DFT results

Compound & Space group & System & Theory & Remark & Result & lab value \\
\hline
Cd3Hg2Te5 & Cm & S substituting for Te (next to 4 Cd), 1 in 15 & r2SCAN & - & calculated width of the largest electronic gap close to E$_{F}$ 0.357 eV; calculated HOMO-LUMO energy gap ΔE$_{HL}$ 0.357 eV & - \\
cubic pyrochlore calcium pyroniobate & - & Sr substituting for Ca, 1 in 8 & GW (G0W0@HSE06) & - & calculated width of the largest electronic gap close to E$_{F}$ 3.414 eV; calculated HOMO-LUMO energy gap ΔE$_{HL}$ 3.414 eV & undoped Ca2Nb2O7 (phase not stated): band gap 4.3 eV (powder) \\
orthorhombic Mg$_{2}$GeO$_{4}$ (magnesium orthogermanate) & Fddd, orthorhombic & neutral Ge vacancy, 28-atom cell & PBEsol & - & calculated width of the largest electronic gap close to E$_{F}$ 1.871 eV; calculated HOMO-LUMO energy gap ΔE$_{HL}$ 0.279 eV & Mg2GeO4 (spinel, Fd-3m): optical gap 5.1 eV (film, spectroscopic ellipsometry) \\
orthorhombic KO$_{2}$Cl & Cmcm, orthorhombic & - & evGW0@r²SCAN & - & calculated width of the largest electronic gap close to E$_{F}$ 6.265 eV; calculated HOMO-LUMO energy gap ΔE$_{HL}$ 6.265 eV & - \\
cubic Ba$_{3}$Fe$_{2}$O$_{5}$Br$_{2}$ & I2$_{1}$3, cubic & N substituting for O (4-fold site), 1 in 10 & HSE06 & not the ground state & calculated width of the largest electronic gap close to E$_{F}$ 2.603 eV; calculated HOMO-LUMO energy gap ΔE$_{HL}$ 2.603 eV; total spin moment per cell 19 μB; largest on-site spin moment 4.108 μB & - \\
monoclinic Si (elemental silicon) & P2$_{1}$/m, monoclinic & C substitutional (site 6 of 9), 1 in 36 & EV93 & - & calculated width of the largest electronic gap close to E$_{F}$ 0.682 eV; calculated HOMO-LUMO energy gap ΔE$_{HL}$ 0.682 eV & undoped Si (crystalline, Fd-3m): band gap 1.1 eV \\
In2Al5Sb7 & I-4m2 & - & HSE06 & - & calculated width of the largest electronic gap close to E$_{F}$ 1.582 eV; calculated HOMO-LUMO energy gap ΔE$_{HL}$ 1.582 eV & - \\
orthorhombic SrSnO3 & Pnma & Ta substituting for Sn, 1 in 8 & HSE06 & - & calculated width of the largest electronic gap close to E$_{F}$ 3.562 eV; calculated HOMO-LUMO energy gap ΔE$_{HL}$ 0.000 eV & undoped SrSnO3 (Pnma): optical gap 4.1 eV (roughly, an indirect gap, at an unstated temperature) \\
orthorhombic BeCdSe$_{2}$ & Pna2$_{1}$, orthorhombic & I substituting for Se (site 1 of 2), 1 in 16 & HSE06 & doubtful: a missing or small moment may come from starting with too little spin, or none & calculated width of the largest electronic gap close to E$_{F}$ 2.501 eV; calculated HOMO-LUMO energy gap ΔE$_{HL}$ 0.000 eV & - \\
monoclinic WO3 & P21/c & - & AM05 & - & calculated width of the largest electronic gap close to E$_{F}$ 1.362 eV; calculated HOMO-LUMO energy gap ΔE$_{HL}$ 1.362 eV & band gap 2.62 eV \\
ilmenite-type MgGeO3 & R-3 & Pt substituting for Mg, 1 in 8 & HSE06 & - & calculated width of the largest electronic gap close to E$_{F}$ 3.017 eV; calculated HOMO-LUMO energy gap ΔE$_{HL}$ 3.017 eV; total spin moment per cell 2 μB; largest on-site spin moment 1.416 μB & undoped MgGeO3 (Pbca): optical gap 5.68 eV (polycrystal, 295 K, diffuse reflectance) \\
B5PAs3Sb & R3m & neutral B-on-As antisite (site 3 of 3), 40-atom cell & GFN1-xTB (tight binding) & - & calculated width of the largest electronic gap close to E$_{F}$ 0.889 eV; calculated HOMO-LUMO energy gap ΔE$_{HL}$ 0.000 eV & - \\
trigonal MgHg$_{2}$Zn$_{3}$Te$_{6}$ & P3m1, trigonal & neutral Zn vacancy (site 3 of 3), 48-atom cell & PBEsol & - & calculated width of the largest electronic gap close to E$_{F}$ 0.380 eV; calculated HOMO-LUMO energy gap ΔE$_{HL}$ 0.000 eV & - \\
tetragonal RbMnCl$_{2}$Br & I4/mcm, tetragonal & - & HSE06 & - & calculated width of the largest electronic gap close to E$_{F}$ 5.257 eV; calculated HOMO-LUMO energy gap ΔE$_{HL}$ 5.257 eV; largest on-site spin moment 4.517 μB & - \\
monoclinic V$_{5}$S$_{8}$ (pentavanadium octasulfide) & C2/m, monoclinic & Bi substituting for vanadium (site 1 of 3), 1 in 10 & r²SCAN0 & - & calculated width of the largest electronic gap close to E$_{F}$ 0.516 eV; calculated HOMO-LUMO energy gap ΔE$_{HL}$ 0.516 eV; total spin moment per cell 16 μB; largest on-site spin moment 1.984 μB & - \\
rhombohedral ordered SnGe$_{0.5}$Si$_{1.5}$N$_{4}$ & R3m, rhombohedral & neutral Si vacancy, 28-atom cell & PBEsol & doubtful: the moment doesn't fit the electron count, so bands are partly filled on this k-mesh & calculated width of the largest electronic gap close to E$_{F}$ 0.639 eV; calculated HOMO-LUMO energy gap ΔE$_{HL}$ 0.000 eV & - \\
tetragonal ordered Sr$_{0.75}$Ca$_{0.25}$F$_{2}$ & I4/mmm, tetragonal & Bi substituting for Ca, 1 in 4 & r2SCAN & - & calculated width of the largest electronic gap close to E$_{F}$ 5.621 eV; calculated HOMO-LUMO energy gap ΔE$_{HL}$ 0.000 eV & - \\
rhombohedral ordered Na$_{0.8}$Li$_{0.2}$I & R$\bar{3}$m, rhombohedral & neutral I vacancy (site 2 of 3), 30-atom cell & HSE06 & - & calculated width of the largest electronic gap close to E$_{F}$ 2.984 eV; calculated HOMO-LUMO energy gap ΔE$_{HL}$ 0.453 eV; total spin moment per cell 1 μB; largest on-site spin moment 0.032 μB & - \\
triclinic KAuBr$_{6}$ & P$\bar{1}$, triclinic & - & HSE06 & - & calculated width of the largest electronic gap close to E$_{F}$ 2.249 eV; calculated HOMO-LUMO energy gap ΔE$_{HL}$ 2.249 eV & - \\
monoclinic MgCd$_{3}$Zn$_{2}$O$_{6}$ & Pm, monoclinic & neutral Zn antisite on the Cd site (site 2 of 3), 24-atom cell & HSE06 & - & calculated width of the largest electronic gap close to E$_{F}$ 1.780 eV; calculated HOMO-LUMO energy gap ΔE$_{HL}$ 1.780 eV & - \\
trigonal Y$_{2}$H$_{2}$BrI$_{3}$ & P3m1, trigonal & neutral interstitial Li, 32-atom cell & HSE06+D3(BJ) & - & calculated width of the largest electronic gap close to E$_{F}$ 3.721 eV; calculated HOMO-LUMO energy gap ΔE$_{HL}$ 0.000 eV & - \\
trigonal HgZn$_{5}$S$_{6}$ & P3m1, trigonal & neutral Hg antisite on the Zn site (site 4 of 5), 48-atom cell & N12 & - & calculated width of the largest electronic gap close to E$_{F}$ 1.292 eV; calculated HOMO-LUMO energy gap ΔE$_{HL}$ 1.292 eV & - \\
α-cristobalite germanium(IV) oxide & P4$_{1}$2$_{1}$2, tetragonal & neutral interstitial O, 24-atom cell & r²SCAN0 & - & calculated width of the largest electronic gap close to E$_{F}$ 5.617 eV; calculated HOMO-LUMO energy gap ΔE$_{HL}$ 5.617 eV & undoped GeO2 (rutile, P42/mnm): band gap 4.6 eV (single crystal, spectroscopic ellipsometry) \\
cubic Ra$_{2}$LaOsO$_{6}$ & Fm$\bar{3}$m, cubic & neutral interstitial Cu, 30-atom cell & HISS & not the ground state; doubtful & calculated width of the largest electronic gap close to E$_{F}$ 2.090 eV & - \\
monoclinic In$_{2}$GaP$_{2}$As & Cm, monoclinic & neutral Ga vacancy, 36-atom cell & r²SCAN+D3(BJ)-ATM & - & calculated width of the largest electronic gap close to E$_{F}$ 0.917 eV; calculated HOMO-LUMO energy gap ΔE$_{HL}$ 0.000 eV & - \\
orthorhombic ordered Cd$_{0.75}$Zn$_{0.25}$Se$_{0.5}$Te$_{0.5}$ & Amm2, orthorhombic & Sb substituting for Te, 1 in 8 & HSE06 & - & calculated width of the largest electronic gap close to E$_{F}$ 0.955 eV; calculated HOMO-LUMO energy gap ΔE$_{HL}$ 0.000 eV & - \\
trigonal Pb$_{2}$Bi$_{2}$Se$_{5}$ & P$\bar{3}$m1, trigonal & - & HLE17 & - & calculated width of the largest electronic gap close to E$_{F}$ 1.054 eV; calculated HOMO-LUMO energy gap ΔE$_{HL}$ 1.054 eV & - \\
Li2O & Fm-3m & - & sX-LDA & - & calculated width of the largest electronic gap close to E$_{F}$ 6.518 eV; calculated HOMO-LUMO energy gap ΔE$_{HL}$ 6.518 eV & optical gap 6.6 eV (optical absorption) \\
monoclinic Rb$_{2}$ThSnS$_{4}$ & P2/m, monoclinic & - & TASK & - & calculated width of the largest electronic gap close to E$_{F}$ 2.547 eV; calculated HOMO-LUMO energy gap ΔE$_{HL}$ 2.547 eV & - \\
orthorhombic HfSnO$_{4}$ & Pmmm, orthorhombic & Cl substituting for O (next to 1 Hf and 2 Sn), 6.25% Cl & PBEsol & - & calculated width of the largest electronic gap close to E$_{F}$ 1.607 eV; calculated HOMO-LUMO energy gap ΔE$_{HL}$ 0.000 eV & - \\
KNbO3 & P4mm & Ra substituting for K, 1 in 6 & HSE06 & - & calculated width of the largest electronic gap close to E$_{F}$ 2.936 eV; calculated HOMO-LUMO energy gap ΔE$_{HL}$ 0.000 eV & - \\
K3GeSe3 & C2/m & neutral F interstitial, 28-atom cell & M06-SX & - & calculated width of the largest electronic gap close to E$_{F}$ 2.040 eV; total spin moment per cell 1 μB; largest on-site spin moment 0.301 μB & - \\